Simulation summary

Within MS2, BiSeI (Pnma, no. 62) is found to have a volume of 33.8 Å^3/atom. In the lab, BiSeI (Pnma) shows a volume of 32.34 Å³/atom (293 K, diffraction).